formula; space group; system; theory; result; experiment
HfGeS; No. 129; (001) face; r²SCAN; E_vac − EF 4.56 eV; -
hcp Sc; -; -; GGA-PBE; E_form 0.00 eV atom⁻¹; -
YOsSi; No. 129; -; r²SCAN; E_form -0.73 eV atom⁻¹; -
ReIr; No. 51; (011) face; GGA-PBE; E_vac − EF 5.00 eV; -
Ba2LuTaO6; Fm-3m; -; r2SCAN, of the electrons alone, at long wavelengths; "refractive index n 2.085; linear birefringence 0.000"; -
LaFeGe₃; No. 107; (100) face; RPBE; "DFT-RPBE H₂ dissociation barrier starting from the gas-phase molecule 0.11 eV; RPBE activation energy for H₂* dissociation 0.04 eV; transition-state energy ETS for dissociative adsorption of H₂ with the RPBE functional -0.53 eV; DFT-RPBE adsorption energy Ead of molecularly adsorbed H₂ -0.57 eV; RPBE dissociative adsorption energy of H₂ (adjacent fragments) -0.61 eV"; -
NiAl; No. 198; -; r²SCAN; V/N 12.0 Å³/atom; NiAl (Pm-3m): volume 11.96 Å³/atom (diffraction)
half-Heusler YPdBi; -; -; r2SCAN+rVV10; "ρ 9.11 g/cm³; energy relative to competing phases -137 meV atom⁻¹; atomization energy per atom 4.83 eV atom⁻¹"; -
CuTaTc₂S₄; No. 2; ion: Cu, by: vacancy, directions: 3; r2SCAN (on a learned potential's structures, which DFT didn't relax again where its forces were small, with any size correction from that potential's own relaxations); activation barrier for copper vacancy migration in three dimensions 0.53 eV; -
LiGaO₂; No. 26; -; r2SCAN+rVV10; electron band mass 0.39 m0; -
Tl₂ZnI₄; No. 11; -; r2SCAN+rVV10; V/N 38.6 Å³/atom; Tl2ZnI4 (P21): volume 38.66 Å³/atom (diffraction)
Zr₂ReNi; No. 225; (111) face; r2SCAN+rVV10; specific surface energy 2.36 J m-2; -
Cr₂BeB₂; No. 127; -; GGA-PBE; V/N 8.3 Å³/atom; -
alpha-Sr₂V₂O₇; No. 2; -; HSE; calculated band gap 5.05 eV; band gap 2.97 eV (powder, UV-visible absorption edge)
Li₂BaGeSe₄; No. 121; -; r2SCAN+rVV10; magnetization M 0.00 Bohr magnetons per atom; -
ThCr2Si2-type BaRu₂As₂; No. 139; (001) face; GGA-PBE; specific surface energy 0.58 J m-2; -